Formula; Space group; System; Method; Remark; Result; experiment
Y₄HfNb₂O₁₂; C2/m; gap: HSE06, wavelength: 589, thickness: 500; r²SCAN with independent particles and HSE06's gap, where absorption reaches 1 per μm; 1.37 eV above the gap; threshold energy hν for an absorption coefficient of 1 per micron 3.56 eV; -
LaSCl; R3̄m; -; r²SCAN+rVV10; -; "shear modulus of elasticity 11 GPa; Young's modulus 29 GPa"; -
Ti₃O; P6/mmm; -; r2SCAN; -; volume 13.5 Å3/atom; Ti3O (P-31c): volume = 13.72 Å³/atom (diffraction)
SrAu2Zn9; I41/amd; -; r2SCAN; -; "density 8.86 g/cc; ΔE vs. competing phases 13 meV per atom; energy of cohesion 2.12 eV per atom; total density of states (TDOS) at EF 0.31 per eV per atom"; -
TlGa₂(BO₃)₃; Cc; -; the Bethe-Salpeter equation (on r²SCAN's bands); -; "Eb^BSE (lowest singlet exciton) 0.545 eV; E(first non-dark singlet) − E(S1) 0.000 meV; exciton singlet–triplet splitting 256.5 meV"; -
Na2HgCd2Te4; C2/c; -; r2SCAN; -; B0 22 GPa; -
Si₂O(BO₃)₂; P321; (101̄1) slab; r2SCAN; perhaps lowered by a distortion; γ_surf 1.23 J m⁻²; -
Pd₅Sn; Cmmm; (1 3 1) slab, slab: large; RPBE; -; "energy of hydrogen adsorption with the revised Perdew–Burke–Ernzerhof (RPBE) functional -0.38 eV; energy of sulfur adsorption with the revised Perdew–Burke–Ernzerhof (RPBE) functional -1.10 eV; RPBE adsorption energy difference E_ads(H) − E_ads(S) 0.72 eV"; -
Pt₃Te₈; R3̄; (101̄0) slab; RPBE; -; γ_surf 0.11 J m⁻²; -
InGa₅Sb₂₉; P3m1; -; r²SCAN+rVV10; -; "Wulff-averaged surface energy 0.47 J m⁻²; largest {hkl} Wulff area fraction 32 %; particle flatness (Wulff model) 1.49; elongation of the Wulff shape 1; Wadell sphericity of the Wulff polyhedron 0.90; E_f of a 5 nm nanoparticle 0.083 eV per atom"; -
Ba₃(O₂)₄; I4/mmm; -; r2SCAN; the magnetic order is undecided; net magnetic moment μ 0.00 Bohr magnetons per atom; -
Ba₇Zn₂Bi; P1; -; r2SCAN; -; net magnetic moment μ 0.00 Bohr magnetons per atom; -
Sc₆Mg₆ReAu₁₁Sn₁₂; Pm; (1 0 0) slab; RPBE; -; "energy of hydrogen adsorption with the revised Perdew–Burke–Ernzerhof (RPBE) functional -0.13 eV; energy of sulfur adsorption with the revised Perdew–Burke–Ernzerhof (RPBE) functional -0.94 eV; RPBE adsorption energy difference E_ads(H) − E_ads(S) 0.81 eV"; -
CsMgBi; P6₃/mmc; -; r2SCAN; -; net magnetic moment μ 0.00 Bohr magnetons per atom; -
Mg₂InAl₃Te₄Se₄; P2; -; r²SCAN+rVV10; -; B0 34 GPa; -
Li₂Zn₅TiS₈; P4̄; -; the RPA on the rivals' mixture (on r²SCAN's orbitals); -; RPA energy with respect to decomposition products 89 meV per atom; -
Hf₃InB₄Bi; P3m1; -; r2SCAN; -; volume 15.0 Å3/atom; -
Cd₁₅PdTe₁₅; Pc; -; r2SCAN; -; "density 5.78 g/cc; ΔE vs. competing phases 33 meV per atom; energy of cohesion 2.28 eV per atom"; -
NaAgAl2O4; Pc; Be on Al's site; derived from HSE06, and from the study of a defect (r²SCAN, against HSE06's band edges, with one trapped carrier's self-interaction removed); -; depth of the dopant acceptor level from the nearest band edge 1.57 eV; -
FeSi-type RhSi; -; (2 1 0) slab; r2SCAN; -; electron work function 4.91 eV; -
NaCuTe; P6₃/mmc; -; r²SCAN+rVV10; -; net magnetic moment μ 0.00 Bohr magnetons per atom; -
Cd₂Si₂SbAs₃; C2; -; r2SCAN; -; "density 5.12 g/cc; ΔE vs. competing phases 31 meV per atom; energy of cohesion 2.96 eV per atom"; -
ZnInSbTe; Pmn21; (010) surface; r²SCAN+rVV10; -; VBM depth below vacuum 4.80 eV; -
Na₂Sr₂(O₂)₃; I2₁3; -; HSE06; -; theoretical bandgap 5.13 eV; -
Mg₈Hg₆AlRuTe₁₆; Cm; -; r²SCAN+rVV10; -; formation energy per atom -0.54 eV per atom; -
BeS; P21; (40-1) surface; r2SCAN; -; γ_surf 0.61 J m⁻²; -
Ti2GaGeC; Pnma; (001) surface; r2SCAN; -; electron work function 4.07 eV; -
Sm₂(O₂)(SeO₃)₂·2H₂O; P2₁/c; (1 0 1̄) slab; r²SCAN+rVV10; -; γ_surf 0.54 J m⁻²; -
Cu₄S₃; P2₁2₁2; (1 0 1) slab; r2SCAN; -; γ_surf 0.47 J m⁻²; -
Ge₂MoN₄; P6̄m2; temperature: 300, doping: 20; scattering in proportion to the density of states in r²SCAN with spin-orbit coupling; -; "S (n-type, 10²⁰ cm⁻³, 300 K, τ ∝ 1/DOS) -65 μV K⁻¹; thermopower at p = 10²⁰ cm⁻³ and T = 300 K with a scattering rate proportional to the density of states 111 μV K⁻¹"; -
CaHfN₂; R3̄m; -; r2SCAN; -; "density 7.88 g/cc; ΔE vs. competing phases -183 meV per atom; energy of cohesion 6.32 eV per atom"; -
Ir₃GaAs₂; Pnma; -; r2SCAN; -; "shear modulus of elasticity 68 GPa; Young's modulus 181 GPa"; -